HSE06 gives Hf11Ge5O32 (space group #81) a computed energy gap of 6.08 eV.
HSE06 gives MgO2H2(O2) (space group #14) a computed energy gap of 5.42 eV.
r2SCAN+rVV10 predicts that Pb2OI2 (space group #12) has a heat of formation of -0.99 eV atom⁻¹.
r2SCAN+rVV10 predicts that Au3SBr (space group #160) has a net magnetic moment μ of 0.00 Bohr magnetons per atom.
r2SCAN+rVV10 with independent particles and HSE06's gap gives Zr2FeNiSb2 (space group #122) (gap: HSE06, wavelength: 589, thickness: 500) an ε∞ (IPA) of 17.23.
r2SCAN predicts that Gd2LuAu2 (space group #127) has a ρ_calc of 11.58 g/cm³, a signed distance to the hull of all other phases (positive above) of 35 meV per atom, a cohesion energy of 4.56 eV atom⁻¹ and a density of states at the Fermi energy of 0.79 per eV per atom.
PBE predicts that CsNb(PO4)2 (space group #12) has a heat of formation of -2.42 eV atom⁻¹.
PBE predicts that elpasolite K2NaScF6 has a ρ_calc of 2.71 g/cm³, a signed distance to the hull of all other phases (positive above) of -13 meV per atom and a cohesion energy of 4.70 eV atom⁻¹.
G0W0 with the Bethe-Salpeter equation (from r2SCAN) predicts that cubic potassium metatantalate (remark: estimated for the indirect exciton, with the direct one at 4.34 eV) has a computed Eg^opt (G0W0+BSE) of 3.64 eV. Measurements on it find a band gap of 3.5 eV (perovskite, approximate).
r2SCAN+U predicts that Ba2CrO4 (space group #12) has a mean atomic volume of 17.1 Å³ per atom. As measured, Ba2CrO4 (Pna21) has a volume of 16.76 Å³/atom (diffraction).
HSE06 gives Li3CaF5 (space group #63) a computed energy gap of 9.42 eV.
r2SCAN+U predicts that Cr3TeO8 (space group #71) has a ρ_calc of 5.58 g/cm³.
r2SCAN gives CoHBO3 (space group #9) a ρ_calc of 3.88 g/cm³ and a cohesion energy of 5.33 eV atom⁻¹.
HSE06 with spin-orbit coupling gives Sr2AsCl (space group #166) a computed energy gap of 1.94 eV.
r2SCAN gives MnCoGa (space group #156) a net magnetic moment μ of 0.35 Bohr magnetons per atom.
r2SCAN predicts that elemental manganese (space group #229) has a net magnetic moment μ of 0.00 Bohr magnetons per atom.
r2SCAN gives Pb2HgCrO6 (space group #36) a heat of formation of -1.35 eV atom⁻¹.
HSE06+D3 gives MgB2O3F(OH) (space group #14) a computed lowest direct bandgap of 7.79 eV, a ρ_calc of 3.19 g/cm³ and a signed distance to the hull of all other phases (positive above) of 59 meV per atom.
r2SCAN predicts that Y2MgGe2 (space group #127) has a ρ_calc of 5.16 g/cm³, a signed distance to the hull of all other phases (positive above) of -26 meV per atom, a cohesion energy of 4.42 eV atom⁻¹ and a density of states at the Fermi energy of 0.25 per eV per atom.
r2SCAN+U gives BaLa2Ni2O6 (space group #139) a net magnetic moment μ of 0.00 Bohr magnetons per atom.
r2SCAN gives La2Pt2O5 (space group P42/m) a net magnetic moment μ of 0.00 Bohr magnetons per atom.
r2SCAN gives indium tellurate (space group #150) a r2SCAN-calculated ε_inf of 4.00.
r2SCAN+U predicts that sodium manganese trichloride (space group #188) has a heat of formation of -1.76 eV atom⁻¹. In the lab, NaMnCl3 (R-3) shows a formation enthalpy of -214.5 kcal/mol (298 K, solution calorimetry).
r2SCAN predicts that cobalt metaborate (space group #44) has a signed distance to the hull of all other phases (positive above) of 45 meV per atom.